Computed values

PBEsol+D3 predicts that Cs2SnCl5I [I4mm] has an E_f of -1.7 eV/atom.

WC gives monoclinic GaAlBNAs2 [Cm] an E_f of -0.2 eV/atom.

MS-B86bl gives monoclinic TiZrSi2 [C2/m] an E_f of -0.5 eV/atom.

DFT (LDA) gives karrooite (magnesium dititanate) [Cmcm] an E_f of -3.3 eV/atom. Experiment gives it a formation enthalpy of -2509 kJ/mol (298 K, NIST-JANAF thermochemical tables).

DFT-PBEsol gives monoclinic InAl2GaN2Sb2 [Pm] an E_f of -0.2 eV/atom.

PET-OMat-S (machine-learned potential) gives orthorhombic MgPd2Ga [Cmcm] an E_f of -0.7 eV/atom.

DFT-r2SCAN gives trigonal Mg2Y3In [P-3m1] an E_f of -0.3 eV/atom.

DFT-r2SCAN gives tetragonal CdYSn2 [P4/mmm] an E_f of -0.5 eV/atom.

SevenNet-0+D3(BJ) (machine-learned potential) predicts that LaGaOSe2 [Aem2] has an E_f of -1.9 eV/atom.

DFT-PBEsol gives CsBaCO3F [P-6m2] an E_f of -2.5 eV/atom.

DFT-PBEsol predicts that Ba2ScVO6 [Fm-3m] has an E_f of -3.1 eV/atom.

N12 gives monoclinic Zn2SO [Pm] an E_f of -1.0 eV/atom.